Calculated properties

- magnesium titanate (MgTiO₃) in R3m, no. 160: PBEsol conduction-band effective mass 0.43 m_0
- Ag₅CoSn₂ in Pmm2, no. 25, pressure: 2.5 GPa: PBEsol theoretical electronic band gap 0.0 eV
- bismuth niobate (BiNbO₄) in Cmmm, no. 65: SevenNet-l3i5 (machine-learned potential) bulk modulus B 141 GPa
- tungsten disulfide (WS₂) in P6₃/mmc, no. 194, biaxially strained by +2.4% in the (0001) plane: MACE-MPA-0+D3(BJ) (machine-learned potential) energy relative to the unstrained structure 18.73 meV atom⁻¹, mean biaxial stress (tension positive) 6.615 GPa
- Sr2RuFeO6 in Fm-3m: r2SCAN cell volume per atom 12 Å³/atom
- PbSi₅C₆ in Cm, no. 8: PET-OMAD-S+D3(BJ) (machine-learned potential) bulk modulus B 196 GPa
- gallium nitride (GaN) in P6₃/mmc, no. 194: HSEsol theoretical minimum vertical band gap 2.579 eV; vs lab value: GaN (2H, P63mc): band gap 3.39 eV (direct)
- Al4Se3Te3 in P2/m: PBE+D3(BJ) cell volume per atom 24 Å³/atom
- ST12 germanium: r2SCAN energy relative to the diamond cubic phase 178.7 meV atom⁻¹
- RuNi₃Si₈ in Cmmm, no. 65: PBE density of states within about 0.4 eV of the Fermi energy 0.253 states/eV per atom
- ordered HgS₀.₅Se₀.₅ in P3m1, no. 156: PBEsol formation energy -0.2 eV per atom
- platinum diselenide (PtSe₂), freestanding sheet, strained +1% along both in-plane axes: SevenNet-0 (machine-learned potential) lowest Γ-point phonon frequency excluding acoustic modes (imaginary reported as negative) 113.2 cm^-1
- perovskite barium stannate: MACE-MPA-0+D3(BJ) (machine-learned potential) cell volume per atom 14 Å³/atom; vs lab value: volume 13.87 Å³/atom (diffraction)
- Ge₃Hf₃N₈ in R3, no. 146: PBE conduction-band effective mass 0.32 m_0
- Ga₃YN₄ in Cm, no. 8: r2SCAN Y-site bond length averaged over the 4 nearest neighbours 2.179 Å
- wurtzite magnesium telluride in P6₃mc, no. 186: PBE c33 55.64 GPa, c44 10.59 GPa